Calculated properties

HfV3CN2 (space group Imm2, #44) / GGA-PBEsol / lowest optical phonon frequency at Γ (imaginary shown as negative): 161.5 cm⁻¹ / EPC constant λ: 0.699 / average distance an electron travels between collisions at room temperature: 2.074 nm
rhombohedral barium metatitanate, at 16 GPa / GGA-PBEsol (remark: without LO-TO splitting) / maximum zone-center phonon frequency (no LO-TO splitting): 533 cm⁻¹; vs lab value: BaTiO3 (R3m) at ambient pressure: highest zone-centre phonon = 522 cm⁻¹ (single crystal, Raman scattering)
Li3Lu2ScTe6 (space group P-31m) / LDA / atomic volume: 25 Å³ per atom
Ti3Ir2NiZn3 (space group P-62m, #189) / MACE-MPA-0 (machine-learned potential) / formation energy: -0.5 eV per atom
TiSi5C6 (space group P3m1, #156) / HSE / C13: 75.26 GPa / C33: 514.1 GPa / C44: 40.83 GPa / ν_VRH: 0.296
ordered Cs0.5K0.5InO (space group Cm, #8), [001], [010] shear strain component = +3.6% / HSE / lowest optical phonon frequency at Γ (imaginary shown as negative): 50.20 cm⁻¹
Rb2GeF4Br2 (space group I4/mmm) / PET-MAD-S 1.6+D3(BJ) (machine-learned potential) / G_VRH: 3.95 GPa / aggregate Young's modulus Y (VRH): 11.11 GPa / C11: 37.39 GPa / C12: 8.77 GPa / C13: 13.08 GPa / C33: 31.16 GPa
ordered Sc0.2Ga0.8N (space group I4/m, #87) / PET-MAD-S 1.6 (machine-learned potential) / formation energy: -0.6 eV per atom
L12 Pt3Al, under uniaxial strain of -0.75% in the [111] direction / r²SCAN+SOC / density of states N(E) averaged over approximately EF ± 0.2 eV: 0.612 states/eV per atom / mean carrier speed at the Fermi energy: 3.643 10⁵ m/s / E(ε) − E(0): 0.815 meV atom⁻¹ / longitudinal stress in uniaxial tension (+) or compression (−): -2.402 GPa
Rb2PdClF2Br (space group Amm2, #38) / PET-MAD-S 1.6+D3(BJ) (machine-learned potential) / K0: 23 GPa
IrPd3Cu4 (space group P4/mmm, #123) / MACE-MPA-0 (machine-learned potential) / C44: 100.7 GPa / ν_VRH: 0.374 / polycrystalline longitudinal sound velocity: 4.184 km/s / polycrystalline transverse sound velocity: 1.875 km/s / elastic-constant Debye temperature TD: 263.5 K
Ag2Sn3 (space group P-3m1, #164) / rev-vdW-DF2 / density of states N(E) averaged over approximately EF ± 0.2 eV: 0.458 states/eV per atom / C11: 46.15 GPa / C12: 54.53 GPa / C13: 46.30 GPa / C33: 53.94 GPa / C44: 2.44 GPa
AgYZn4 (space group P6/mmm, #191) / GGA-PBEsol / resistivity ρ at 300 K: 21 μΩ·cm
TaNiGe (space group P-6m2, #187) / GGA-PBEsol / lowest optical phonon frequency at Γ (imaginary shown as negative): 82.53 cm⁻¹
ordered MgSe0.4Te0.6 (space group I-4m2, #119) / HISS (remark: doubtful) / hole effective mass (harmonic mean over directions): 0.570 m0
Tl2H2IBr3 (space group Fmm2) / GGA-PBEsol / formation energy: -0.6 eV per atom